DFT results

monoclinic lithium thallium titanium bromide LiTl<sub>2</sub>TiBr<sub>6</sub> [C2/m, no. 12] by r²SCAN+U+rVV10 → volume 28.1 Å^3/atom
tetragonal intermetallic NiPd<sub>4</sub>Zn [P4/mmm, no. 123] by r2SCAN → volume 13.9 Å^3/atom
cubic platinum indium boride Pt<sub>6</sub>In<sub>2</sub>B [Fm-3m, no. 225] by r2SCAN → volume 15.5 Å^3/atom
monoclinic calcium cerium thorium phosphide Ca<sub>3</sub>Ce<sub>2</sub>ThP<sub>6</sub> [C2/m, no. 12] by r²SCAN+rVV10 → volume 24.8 Å^3/atom
Ga5Sn2 [C2/m] by r2SCAN → volume 21.7 Å^3/atom
tetragonal zirconium titanium germanide ZrTiGe [P4/nmm, no. 129] by r2SCAN → volume 18.2 Å^3/atom
Cs3NdCr3O12 [C2/c] by r2SCAN → volume 19.1 Å^3/atom; vs observed: volume = 18.92 Å³/atom (diffraction)
monoclinic K<sub>3</sub>Sm<sub>2</sub>SbTe<sub>6</sub> [C2/m, no. 12] by r²SCAN+rVV10 → volume 35.8 Å^3/atom
monoclinic ordered Rb<sub>0.5</sub>Li<sub>0.5</sub>FeCl<sub>4</sub> [C2/m, no. 12] by r²SCAN+U+rVV10 → volume 27.2 Å^3/atom
rhombohedral intermetallic Ta<sub>7</sub>Al<sub>6</sub> [R-3m, no. 166] by r2SCAN → volume 16.5 Å^3/atom
trigonal PbAlSbO<sub>6</sub> [P-31c, no. 163] by r2SCAN → volume 11.3 Å^3/atom
ZrRu6P4 [P-6m2] by r2SCAN → volume 13.7 Å^3/atom
monoclinic Ti<sub>4</sub>Nb<sub>2</sub>C<sub>3</sub>P<sub>3</sub> [C2/c, no. 15] by r2SCAN → volume 12.9 Å^3/atom
monoclinic yttrium niobium carbide Y<sub>2</sub>NbC<sub>2</sub> [C2/c, no. 15] by r2SCAN → volume 17.5 Å^3/atom
Ag3Te [Pm-3m] by r2SCAN → volume 20.1 Å^3/atom
tetragonal intermetallic Y<sub>5</sub>InAl<sub>2</sub> [I4/mcm, no. 140] by r2SCAN → volume 27.9 Å^3/atom